According to r²SCAN, CoNi3Si8 (Cmmm) has a computed electronic band gap of 0.00 eV.
According to LDA, Bi$_4$Al$_3$GaO$_{12}$ (P$\bar{1}$, #2) has a computed electronic band gap of 2.53 eV.
According to r²SCAN-L, MnCu$_2$Ga (P4/mmm, #123) (remark: not the ground state) has a computed electronic band gap of 0.00 eV.
According to HSE06, In4SbP3 (Pm-3m) has a computed electronic band gap of 0.00 eV.
According to optB88-vdW, Na$_2$TiCrS$_4$ (P2/m, #10) has a computed electronic band gap of 0.00 eV.
At the r²SCAN level, InAl$_2$PAs$_2$ (I$\bar{4}$m2, #119) (at p = 2 GPa) shows a computed electronic band gap of 1.67 eV.
According to GFN1-xTB (tight binding), 2H-NbSe2 (P63/mmc) (+4.5% biaxial strain in the (0001) plane, other dimensions held) has a computed electronic band gap of 0.00 eV. Experiment gives unstrained NbSe2 (P63/mmc) a band gap of 0 eV (a metal, no gap).
According to HISS, CaAg2P (Cm) has a computed electronic band gap of 0.00 eV.